DFT results

Within DFT-r2SCAN, copper is found to have an average volume per atom of 11 Å3/atom. When it is measured, the volume is 11.79 Å³/atom (293 K, diffraction).

K3GdF6 in P21/c was studied in revPBE, where its average volume per atom equals 21 Å3/atom.

Within RPBE, hexagonal tetraphosphorus decaoxide is found to have an average volume per atom of 22 Å3/atom. When it is measured, the volume is 14.59 Å³/atom (diffraction).

Within DFT-PBE, α-zirconium tungstate is found to have an average volume per atom of 18 Å3/atom. As measured, it has a volume of 17.44 Å³/atom (diffraction).